{"formula": "HfZrS4", "sg": "P2/m", "case": "-3% uniaxial strain along [010], other dimensions held", "xc": "rVV10", "calculated minimum vertical band gap [eV]": 0.753}
{"formula": "SnCl3", "sg": "C2/m", "case": "at 8 gigapascals", "xc": "HSE06+D3", "remark": "doubtful: the cells may differ in a second way, such as a distortion that only some of them made, so their differences needn't come from the stated change", "calculated minimum vertical band gap [eV]": 3.053}
{"formula": "MgPb4S3Se2", "sg": "I4mm", "xc": "DD-r2SCANH", "calculated minimum vertical band gap [eV]": 1.366}
{"formula": "CGe", "sg": "C2/m", "xc": "HISS", "calculated minimum vertical band gap [eV]": 2.384}
{"formula": "CdBaF4", "sg": "Cmcm", "xc": "HSE06", "calculated minimum vertical band gap [eV]": 5.794}
{"formula": "SnCdBr6", "sg": "R-3", "xc": "HSE06", "calculated minimum vertical band gap [eV]": 2.008, "reciprocal of the direction-averaged inverse hole effective mass [m0]": 0.860, "shear modulus (VRH average) [GPa]": 11.00, "polycrystalline Young's modulus (Hill) [GPa]": 27.96, "elastic constant C11 [GPa]": 30.02, "elastic constant C12 [GPa]": 9.68}
{"formula": "HgCd2SeTe2", "sg": "Cm", "case": "sheared by +2.25% between the [001] and [010] axes", "xc": "DSH", "calculated minimum vertical band gap [eV]": 1.015}
{"formula": "VLiCdO4", "sg": "Cmcm", "case": "at 5 gigapascals", "xc": "LAK", "calculated minimum vertical band gap [eV]": 3.517}
{"formula": "Bi2Se2Te", "sg": "Immm", "xc": "DD-r2SCANH", "calculated minimum vertical band gap [eV]": 0.832, "experimental value": "Bi2Se2Te (alloy, R-3m): band gap = 0.25 eV (ARPES at 10-80 K)"}
{"formula": "InGaZnO4", "sg": "R3m", "case": "+1.5% shear strain between [0001] and [11-20]", "xc": "evGW0@PBEsol", "calculated minimum vertical band gap [eV]": 3.183, "experimental value": "unstrained InGaZnO4 (R-3m): band gap = 3.27 eV (powder, optical gap)"}
{"formula": "Zn2Hg2PbSe5", "sg": "I-4m2", "xc": "HSE06", "calculated minimum vertical band gap [eV]": 1.272}
{"formula": "AlB2P2As", "sg": "I-4m2", "case": "-1% biaxial strain in the (001) plane", "xc": "PBEsol", "calculated minimum vertical band gap [eV]": 0.582}
{"formula": "GaAl3N4", "sg": "Amm2", "case": "-0.5% biaxial strain in the (001) plane", "xc": "GLLB-SC", "calculated minimum vertical band gap [eV]": 5.308, "experimental value": "Al0.75Ga0.25N (alloy, wurtzite, P63mc): band gap = 5.25 eV (film, 300 K, deep-UV photoluminescence)"}
{"formula": "Sr4Se3Te", "sg": "I4/mmm", "xc": "optB88-vdW", "calculated minimum vertical band gap [eV]": 2.022}
{"formula": "NaK3Te4O10", "sg": "Pm", "xc": "r2SCAN", "calculated minimum vertical band gap [eV]": 2.376}
{"formula": "SnGa4Sb2S", "sg": "I-42m", "xc": "r2SCAN0", "calculated minimum vertical band gap [eV]": 1.445}